* Fe4Se3Te (space group Pmm2), -1% biaxial strain in the (001) plane: SevenNet-l3i5 (machine-learned potential) V/N 16.0 Å³/atom
* stishovite (silicon(IV) oxide) (space group P4_2/mnm): BLYP V/N 8.3 Å³/atom; vs observed: volume 7.76 Å³/atom (diffraction)
* Ga3AsP2O12 (space group C2), biaxial ε_∥ = -0.8%, (100) plane: r2SCAN meta-GGA V/N 13.0 Å³/atom
* AlCoMoTi (space group Pmmm), biaxial ε_∥ = +1.5%, (010) plane: r2SCAN+rVV10 V/N 14.0 Å³/atom
* Cu8Ni3Co (space group Pm-3m): DFT (PBE) V/N 13.9 Å³/atom
* proustite silver orthothioarsenite, biaxial ε_∥ = -1.2%, (0001) plane: r2SCAN meta-GGA V/N 21.6 Å³/atom; vs observed: unstrained Ag3AsS3 (R3c): volume 21.03 Å³/atom (300 K, diffraction)
* spinel Cr4FeCuS8: DFT (PBE) (remark: not the ground state) V/N 17.4 Å³/atom; vs observed: volume 17.36 Å³/atom (diffraction)
* Ni3PtSi4 (space group Pm), biaxial ε_∥ = -1.6%, (001) plane: PET-OMat-S (machine-learned potential) V/N 12.8 Å³/atom
* ordered KTa0.5Nb0.5O3 (space group P4/mmm): DFT (PBE) V/N 13.0 Å³/atom
* stannic sulfide (space group I-42d): r2SCAN meta-GGA V/N 29.0 Å³/atom
* SrYGaO4 (space group I4mm), at 12 GPa: PET-MAD-S 1.6 (machine-learned potential) V/N 11.7 Å³/atom
* I-AuBr (space group I41/amd), +2% biaxial strain in the (110) plane: r2SCAN+D3(BJ) V/N 28.1 Å³/atom; vs observed: unstrained AuBr (I41/amd): volume 27.85 Å³/atom (diffraction)
* ordered NbAs0.5P0.5 (space group Pc), biaxial ε_∥ = -0.75%, (001) plane: PET-OMat-S (machine-learned potential) V/N 16.9 Å³/atom
* CsNbF6 (space group R-3): optB88-vdW V/N 17.6 Å³/atom; vs observed: volume 18.22 Å³/atom (diffraction)
* AlTlNi2 (space group P4/mmm): DFT-LDA V/N 13.6 Å³/atom
* PbSn2Si (space group Pmm2), +2.25% strain applied along the [010] axis: DFT (PBEsol) V/N 32.4 Å³/atom
* Rb2KCrF7 (space group P4/mbm): PBE+U V/N 18.2 Å³/atom
* molybdenum monophosphide (space group P6_3/mmc): DFT (PBEsol) V/N 14.2 Å³/atom; vs observed: MoP (P-6m2): volume 14.35 Å³/atom (diffraction)
* SmMn4Ni6Ga2 (space group P4/nmm): DFT (PBE) V/N 13.8 Å³/atom
* WNb3O8 (space group Cmmm), biaxial ε_∥ = -2%, (010) plane: PET-OMat-S (machine-learned potential) V/N 12.0 Å³/atom
* wurtzite beryllium monosulfide: r2SCAN meta-GGA V/N 14.5 Å³/atom
* Ni3CoSi8 (space group C2/m), biaxial ε_∥ = -1%, (100) plane: DFT (PBEsol) V/N 12.6 Å³/atom
* Cd2SSe (space group P3m1), -0.75% uniaxial strain along [0001]: PET-OMAD-S (machine-learned potential) V/N 26.3 Å³/atom
* trimagnesium diphosphide (space group P-3m1): PET-OMAD-S (machine-learned potential) V/N 19.2 Å³/atom; vs observed: Mg3P2 (Pn-3m): volume 20.75 Å³/atom (diffraction)